Simulation summary

Ba2BrO7Si2V (P4bm)
functional: a learned potential, quasi-harmonic to first order, on a structure that the potential relaxed and DFT didn't
αc (300 K, MLIP): 16.8 ppm/°C

HfLu2O5 (Cmcm)
functional: PET-OMat, quasi-harmonic to first order, on a structure that the potential relaxed and DFT didn't
αc (300 K, MLIP): 2.0 ppm/°C

Cu4VSCl6 (F-43m)
functional: PET-OMat, quasi-harmonic to first order, on a structure that the potential relaxed and DFT didn't
αc (300 K, MLIP): 9.8 ppm/°C

LaCeTeF4 (P63mc)
functional: a learned potential, quasi-harmonic to first order, on a structure that the potential relaxed and DFT didn't
αc (300 K, MLIP): 13.6 ppm/°C

Mn16O31 (Fmm2)
functional: a learned potential, quasi-harmonic to first order, on a structure that the potential relaxed and DFT didn't
αc (300 K, MLIP): 4.6 ppm/°C

AlH6O12U3 (R-3)
functional: PET-OMat, quasi-harmonic to first order, on a structure that the potential relaxed and DFT didn't
αc (300 K, MLIP): 12.5 ppm/°C

Mn3O5Zn2 (Cm)
functional: PET-OMat, quasi-harmonic to first order, on a structure that the potential relaxed and DFT didn't
αc (300 K, MLIP): -1.2 ppm/°C
experiment: Mn0.6Zn0.4O (alloy, Fm-3m): linear thermal expansion coefficient 10.5 10⁻⁶/K (298 K, synchrotron powder XRD)

La2O12SmV3 (I41/amd)
functional: a learned potential, quasi-harmonic to first order, on a structure that the potential relaxed and DFT didn't
αc (300 K, MLIP): 6.5 ppm/°C

Co2LuSi6Zr (Amm2)
functional: a learned potential, quasi-harmonic to first order, on a structure that the potential relaxed and DFT didn't
αc (300 K, MLIP): 5.9 ppm/°C